DFT results

1. monoclinic RbCuPdTe5 in No. 11: r2SCAN formation energy from the elements -0.43 eV per atom
2. orthorhombic KNaTeS2 in No. 36: r2SCAN formation energy from the elements -0.87 eV per atom
3. tetragonal La2ThBe3Si3 in No. 109: r2SCAN+rVV10 formation energy from the elements -0.60 eV per atom
4. Ba2NbO2F3 in I-4m2: r2SCAN+rVV10 formation energy from the elements -3.38 eV per atom
5. YP2O6F in Imma: r2SCAN formation energy from the elements -2.97 eV per atom
6. tetragonal K2Pd(CN)4 in No. 141: PBE0 formation energy from the elements -0.13 eV per atom
7. tetragonal LiBeN in No. 129: r2SCAN formation energy from the elements -0.96 eV per atom
8. tetragonal YScS2 in No. 141: PBEsol formation energy from the elements -2.05 eV per atom
9. RaBaNH in R-3m: r2SCAN+rVV10 formation energy from the elements -0.62 eV per atom
10. tetragonal SrTa2Cl12 in No. 81: r2SCAN+rVV10 formation energy from the elements -1.90 eV per atom
11. Y(CO3)F in P-62c: r2SCAN formation energy from the elements -2.91 eV per atom
12. Rb5LaO4 in Pmmn: r2SCAN formation energy from the elements -1.76 eV per atom
13. hexagonal ScHfZr2 in No. 187: PBE formation energy from the elements -0.01 eV per atom
14. tetragonal NaAcSb2Te in No. 129: r2SCAN+rVV10 formation energy from the elements -1.05 eV per atom
15. orthorhombic La3GaO6 in No. 36: HSE06 formation energy from the elements -3.19 eV per atom
16. cubic Li2CaIn in No. 225: r2SCAN formation energy from the elements -0.35 eV per atom
17. Mg2Pd in Pnma: r2SCAN formation energy from the elements -0.52 eV per atom
18. tetragonal Li5SrPt in No. 123: r2SCAN formation energy from the elements -0.19 eV per atom
19. tetragonal BaAg2Se2 in No. 141: r2SCAN+rVV10 formation energy from the elements -0.99 eV per atom
20. SbTeBr in Pnma: r2SCAN+rVV10 formation energy from the elements -0.38 eV per atom
21. cubic Cs2LiScCl6 in No. 225: r2SCAN+rVV10 formation energy from the elements -2.47 eV per atom
22. orthorhombic ZnSnP2 in No. 26: HSE06 formation energy from the elements -0.25 eV per atom [experimental value: ZnSnP2 (I-42d): formation enthalpy = -86.6 kJ/mol]
23. hexagonal CsCdBr3 in No. 194: r2SCAN+rVV10 formation energy from the elements -1.50 eV per atom [experimental value: formation enthalpy = -743 kJ/mol (powder, 298.1 K, solution calorimetry)]
24. orthorhombic Pd2Hg in No. 62: r2SCAN+rVV10 formation energy from the elements -0.23 eV per atom